Ti4NbW3Cu4 (P-1) by PET-OMat-S (machine-learned potential) => volume 15.0 Å³/atom
C₆H₁₆O₁₄ (P1̄), at a pressure of 8 GPa by MACE-MPA-0+D3(BJ) (machine-learned potential) => volume 6.7 Å³/atom [experimental value: C6H16O14 (P-1) at ambient pressure: volume = 7.50 Å³/atom (295 K, diffraction)]
nickel selenide (NiSe₂) (P6₃/mmc) by r2SCAN+rVV10 => volume 19.0 Å³/atom [experimental value: NiSe2 (Pa-3): volume = 17.65 Å³/atom (diffraction)]
CrAg₂Se₂F (Pmmn), FM spin arrangement by PBEsol => volume 17.6 Å³/atom